GFN1-xTB (tight binding) predicts that Ga₂PAs (space group No. 11) has an average volume per atom of 24.4 A^3/atom.
GGA-PBEsol gives MgP₄O₈ (space group No. 2) an average volume per atom of 12.9 A^3/atom.
GGA-PBEsol predicts that chalcopyrite InAgTe₂ (under 2 GPa) has an average volume per atom of 31.7 A^3/atom. Experiment gives InAgTe2 (I-42d) at ambient pressure a volume of 33.02 Å³/atom (diffraction).
PET-OMAD-S+D3(BJ) (machine-learned potential) gives MgSiP₂ (space group No. 8) an average volume per atom of 20.2 A^3/atom. Experiment gives MgSiP2 (I-42d) a volume of 20.65 Å³/atom (diffraction).
HSE06 gives Ni6GeSi2 (space group P-62m) (remark: doubtful: it relaxed to a cell whose proportions differ from the given one's by over 8%) an average volume per atom of 11.2 A^3/atom.
PET-OMat-S (machine-learned potential) predicts that Zn₃NiSc₂ (space group No. 166) has an average volume per atom of 16.1 A^3/atom.
r²SCAN predicts that NbTaSr₂F₁₄ (space group No. 6) (-1.5% biaxial strain parallel to (001)) has an average volume per atom of 12.9 A^3/atom.
GGA-PBEsol gives ScHf3Zr2 (space group P-62m) an average volume per atom of 22.0 A^3/atom.